Calculated properties

Al2Sn2Se3S in Fmm2, -4.5% uniaxial strain along [010] | r2SCAN | longest Se bond length in the first coordination shell 2.428 Å | mean transverse strain ε_trans 1.380 %
triclinic Cd2Mg4Te5Se in P1 | revTPSS (remark: doubtful: it includes the strain energy of another functional's geometry) | E_mix (ref. Mg2CdTe3 and Mg2CdSe3, both Cc) 11.70 meV/atom
In2TaNbO8 in P2, -1.5% biaxial strain in the (010) plane | PET-OMAD-S (machine-learned potential) | cell volume per atom 11.9 Å³ per atom
Rh2AgZn3 in Cmmm | optB88-vdW | density of states N(E) averaged over approximately E_F ± 0.2 eV 0.164 states/eV per atom
cubic Cu4PtTi in F-43m, +1.5% shear, axes [110] and [001] | HSE06 | density of states N(E) averaged over approximately E_F ± 0.2 eV 0.228 states/eV per atom | strain energy E_s 0.315 meV/atom | shearing stress (τ) 0.673 GPa
trigonal Al3Ga5P8 in P3m1 | PET-OMat-S (machine-learned potential) | elastic modulus C44 39.60 GPa | ν_VRH 0.250 | H_V (empirical estimate) 7.139 GPa | polycrystalline longitudinal elastic wave velocity v_l 6.493 km s⁻¹ | transverse wave speed c_T in a polycrystalline solid 3.749 km s⁻¹ | Debye temperature from elastic wave velocities 449.9 K
cubic CuRuRhTa in F-43m | PET-OMat-S (machine-learned potential) | bulk modulus B_0 214 GPa
alpha-gallium(III) nitride, (10-10)-plane biaxial strain: +2% | r2SCAN | calculated direct band gap 1.958 eV [experiment: unstrained GaN (wurtzite, P63mc): band gap = 3.51 eV (2 K)]